Computed values

## LaPt4Al3 (space group R-3m), (11-20) biaxial strain, ε = +2.25%
HSE06 results
remark: without LO-TO splitting
highest Γ-point phonon frequency: 340 cm⁻¹

## rhombohedral perovskite BiAlO3
PET-OMAD-S (machine-learned potential) results
remark: without LO-TO splitting
highest Γ-point phonon frequency: 713 cm⁻¹

## CsY2TlSe4 (space group P-6m2)
rVV10+SOC results
remark: without LO-TO splitting
highest Γ-point phonon frequency: 218 cm⁻¹

## NaBC (space group P63/mmc), +3% biaxial strain in the (0001) plane
PBEsol results
remark: without LO-TO splitting
highest Γ-point phonon frequency: 939 cm⁻¹

## Hf2TiSSe5 (space group P3m1)
r²SCAN+D3(BJ) results
remark: without LO-TO splitting
highest Γ-point phonon frequency: 317 cm⁻¹

## SnNb4Ge5 (space group R3m)
PET-MAD-S 1.6 (machine-learned potential) results
remark: without LO-TO splitting
highest Γ-point phonon frequency: 259 cm⁻¹

## YScTe (space group P4/nmm)
PBEsol results
remark: without LO-TO splitting
highest Γ-point phonon frequency: 271 cm⁻¹

## Pb2MgSnTe4 (space group P4mm)
r2SCAN results
remark: without LO-TO splitting
highest Γ-point phonon frequency: 195 cm⁻¹

## LaCuAlSi2 (space group I4mm)
PBEsol results
remark: without LO-TO splitting
highest Γ-point phonon frequency: 355 cm⁻¹

## LaCuBi2 (space group P4/nmm)
HSE06 results
remark: without LO-TO splitting
highest Γ-point phonon frequency: 139 cm⁻¹

## Sc3InAlN5 (space group Imm2)
PBEsol results
remark: without LO-TO splitting
highest Γ-point phonon frequency: 673 cm⁻¹

## Zn2GeO4 (space group Imma)
r2SCAN results
remark: without LO-TO splitting
highest Γ-point phonon frequency: 776 cm⁻¹
measured: Zn2GeO4 (R-3): highest zone-centre phonon 802 cm⁻¹ (micro-Raman)

## Hf2PbC (space group P63/mmc), +0.75% biaxial strain in the (0001) plane
PBEsol results
remark: without LO-TO splitting
highest Γ-point phonon frequency: 592 cm⁻¹

## SrMgSe4 (space group I222)
r2SCAN results
remark: without LO-TO splitting
highest Γ-point phonon frequency: 248 cm⁻¹

## PSF3 (space group Pmn21)
optPBE-vdW results
remark: without LO-TO splitting
highest Γ-point phonon frequency: 891 cm⁻¹

## As5P3 (space group P3m1), +2% [11-20] uniaxial strain
r²SCAN+D3(BJ) results
remark: without LO-TO splitting
highest Γ-point phonon frequency: 399 cm⁻¹

## Be2Cd2SeS3 (space group Pm)
r2SCAN results
remark: without LO-TO splitting
highest Γ-point phonon frequency: 562 cm⁻¹

## ZrNbSn2Sb2 (space group P4mm)
HSE12 results
remark: without LO-TO splitting
highest Γ-point phonon frequency: 232 cm⁻¹

## In2AlGaP3As (space group Cm), -1% biaxial strain in the (010) plane
r2SCAN results
remark: without LO-TO splitting
highest Γ-point phonon frequency: 407 cm⁻¹

## AlB2-type NbB2
HSE06 results
remark: without LO-TO splitting
highest Γ-point phonon frequency: 819 cm⁻¹

## TiHfTaSe6 (space group P3m1)
rVV10 results
remark: without LO-TO splitting
highest Γ-point phonon frequency: 279 cm⁻¹

## HgCdSTe (space group R3m)
Stillinger-Weber (force field) results
remark: without LO-TO splitting
highest Γ-point phonon frequency: 348 cm⁻¹

## GaGeP (space group P3m1), +4.5% shear strain between [0001] and [11-20]
PBEsol results
remark: without LO-TO splitting
highest Γ-point phonon frequency: 369 cm⁻¹

## GdMoN3 (space group Cmcm)
r2SCAN results
remark: without LO-TO splitting
highest Γ-point phonon frequency: 934 cm⁻¹

## HfSeH2 (space group R-3m)
MACE-MPA-0+D3(BJ) (machine-learned potential) results
remark: without LO-TO splitting
highest Γ-point phonon frequency: 1310 cm⁻¹

## AgCu (space group P63/mmc)
LDA results
remark: without LO-TO splitting
highest Γ-point phonon frequency: 293 cm⁻¹

## FeCu2Sn4 (space group I4/mmm)
PET-OMat-S (machine-learned potential) results
remark: without LO-TO splitting
highest Γ-point phonon frequency: 166 cm⁻¹

## Ba2AgP (space group R3m)
PET-OMat-S (machine-learned potential) results
remark: without LO-TO splitting
highest Γ-point phonon frequency: 194 cm⁻¹

## GaAlN2 (space group Pmn21)
r2SCAN results
remark: without LO-TO splitting
highest Γ-point phonon frequency: 734 cm⁻¹

## Ba4SiGe (space group R-3m)
r2SCAN results
remark: without LO-TO splitting
highest Γ-point phonon frequency: 185 cm⁻¹

## Pb2MgSSe2 (space group Imm2)
PET-MAD-S 1.6 (machine-learned potential) results
remark: without LO-TO splitting
highest Γ-point phonon frequency: 217 cm⁻¹

## KNa2P (space group Pmmn), (001) biaxial strain, ε = -0.75%
HSE06 results
remark: without LO-TO splitting
highest Γ-point phonon frequency: 238 cm⁻¹